Sb2Te3 (P21/m) was studied in r2SCAN+D4, where its mean atomic volume equals 31.5 Å3/atom. Measurements on Sb2Te3 (R-3m) find a volume of 31.97 Å³/atom (302 K, diffraction).
Within r2SCAN+U, Na2MnCl6 (P2_1/c) is found to have a mean atomic volume of 22.9 Å3/atom.
Within r2SCAN+U+rVV10, Cu3MoCl6 (P31m) is found to have a mean atomic volume of 21.4 Å3/atom.
Within r2SCAN meta-GGA, LiHS (lithium hydrosulfide) (C2) is found to have a mean atomic volume of 15.9 Å3/atom. When LiHS (Ama2) is measured, the volume is 15.90 Å³/atom (diffraction).
Zr3AlO (Pm-3m) was studied in r2SCAN meta-GGA, where its mean atomic volume equals 17.5 Å3/atom.
Within r2SCAN+U, MnF3 (manganese(III) fluoride) (P312) is found to have a mean atomic volume of 14.9 Å3/atom. Measurements on MnF3 (C2/c) find a volume of 12.55 Å³/atom (diffraction).
Mg(HSO4)2·2H2O (P-1) was studied in r2SCAN+D3, where its mean atomic volume equals 9.7 Å3/atom.
Within GGA-PBE, BiVO4 (bismuth vanadate) (C2) is found to have a mean atomic volume of 33.3 Å3/atom. In experiments on BiVO4 (Pbcn), the volume is 13.51 Å³/atom (diffraction).
Within r2SCAN+U+rVV10, LuFe2O4 (R-3m) is found to have a mean atomic volume of 12.2 Å3/atom. Experiment gives it a volume of 12.34 Å³/atom (diffraction).
CsTlSe2 (I-4m2) was studied in HSEsol, where its mean atomic volume equals 32.9 Å3/atom.
Within r2SCAN+rVV10, CdPbPo2 (P2_12_12_1) is found to have a mean atomic volume of 35.2 Å3/atom.
Within r2SCAN meta-GGA, LiCo2FeS4 (I-4) is found to have a mean atomic volume of 18.6 Å3/atom.
Within r2SCAN+rVV10, YCuOSe (P4/nmm) is found to have a mean atomic volume of 16.1 Å3/atom.
SrPtSi (P6_3/mmc) was studied in GGA-PBE, where its mean atomic volume equals 23.6 Å3/atom.
Be2CrF7 (P6_3/mmc) was studied in r2SCAN+U, where its mean atomic volume equals 14.8 Å3/atom.
Sc6Sn2B3 (I4/mmm) was studied in r2SCAN meta-GGA, where its mean atomic volume equals 18.9 Å3/atom.